{"formula": "C10H16O2", "sg": "P21", "xc": "DFT (r2SCAN)", "r2SCAN band gap without spin-orbit coupling [eV]": 5.20}
{"formula": "LiCa₂NpN₄", "sg": "I4/mmm, No. 139", "xc": "DFT (r2SCAN)", "r2SCAN band gap without spin-orbit coupling [eV]": 0.31}
{"formula": "C₁₂H₆O₂S₂", "sg": "P2₁/c, No. 14", "xc": "DFT (r2SCAN)", "r2SCAN band gap without spin-orbit coupling [eV]": 1.97}
{"formula": "KPt2Se3", "sg": "R-3m", "xc": "DFT (r2SCAN)", "r2SCAN band gap without spin-orbit coupling [eV]": 1.05}
{"formula": "C₂₀H₁₈B₂N₂O₁₂", "sg": "P1̄, No. 2", "xc": "DFT (r2SCAN)", "r2SCAN band gap without spin-orbit coupling [eV]": 3.17}
{"formula": "KZnScF₆", "sg": "Imma, No. 74", "xc": "DFT (r2SCAN)", "r2SCAN band gap without spin-orbit coupling [eV]": 5.33}
{"formula": "Cs₂SrCeO₄", "sg": "P2/m, No. 10", "xc": "DFT (r2SCAN)", "r2SCAN band gap without spin-orbit coupling [eV]": 2.37}
{"formula": "ScIn(AsO4)2", "sg": "I-4m2", "xc": "DFT (r2SCAN)", "r2SCAN band gap without spin-orbit coupling [eV]": 3.68}
{"formula": "In₂S₃", "sg": "Imm2, No. 44", "xc": "DFT (r2SCAN)", "r2SCAN band gap without spin-orbit coupling [eV]": 1.23, "experiment": "In2S3 (I41/amd): band gap 2.12 eV (powder, optical characterisation)"}
{"formula": "C₁₄H₁₃F₃O₅", "sg": "P1̄, No. 2", "xc": "DFT (r2SCAN)", "r2SCAN band gap without spin-orbit coupling [eV]": 4.13}
{"formula": "C₁₉H₁₂N₂O₂", "sg": "C222₁, No. 20", "xc": "DFT (r2SCAN)", "r2SCAN band gap without spin-orbit coupling [eV]": 2.90}
{"formula": "O1-NiO2", "sg": "P-3m1", "xc": "DFT (r2SCAN)", "r2SCAN band gap without spin-orbit coupling [eV]": 1.29}
{"formula": "Na₂CaP₄O₁₂", "sg": "P4/nbm, No. 125", "xc": "DFT (r2SCAN)", "r2SCAN band gap without spin-orbit coupling [eV]": 6.35}
{"formula": "TiP₂S₆", "sg": "R3, No. 146", "xc": "DFT (r2SCAN)", "r2SCAN band gap without spin-orbit coupling [eV]": 1.46}
{"formula": "RbTiSeS₂", "sg": "P1̄, No. 2", "xc": "DFT (r2SCAN)", "r2SCAN band gap without spin-orbit coupling [eV]": 0.90}
{"formula": "Bi4Nb2O11", "sg": "P-1", "xc": "DFT (r2SCAN)", "r2SCAN band gap without spin-orbit coupling [eV]": 2.68}
{"formula": "C₄H₂Cl₂N₄O₂", "sg": "C2/c, No. 15", "xc": "DFT (r2SCAN)", "r2SCAN band gap without spin-orbit coupling [eV]": 2.67}
{"formula": "Ca₃Al₂As₄", "sg": "C2/c, No. 15", "xc": "DFT (r2SCAN)", "r2SCAN band gap without spin-orbit coupling [eV]": 1.44}
{"formula": "RbLi2F3", "sg": "I4/mmm", "xc": "DFT (r2SCAN)", "r2SCAN band gap without spin-orbit coupling [eV]": 8.24}
{"formula": "K2TlNpO6", "sg": "Fm-3m", "xc": "DFT (r2SCAN)", "r2SCAN band gap without spin-orbit coupling [eV]": 1.14}
{"formula": "Lu₂MoO₆", "sg": "C2/c, No. 15", "xc": "DFT (r2SCAN)", "r2SCAN band gap without spin-orbit coupling [eV]": 2.05}
{"formula": "Tl₂GaPaCl₈", "sg": "P2/m, No. 10", "xc": "DFT (r2SCAN)", "r2SCAN band gap without spin-orbit coupling [eV]": 0.99}
{"formula": "VNCl₄", "sg": "P1̄, No. 2", "xc": "DFT (r2SCAN)", "r2SCAN band gap without spin-orbit coupling [eV]": 1.44}
{"formula": "SrSnI₄", "sg": "C2/m, No. 12", "xc": "DFT (r2SCAN)", "r2SCAN band gap without spin-orbit coupling [eV]": 2.49}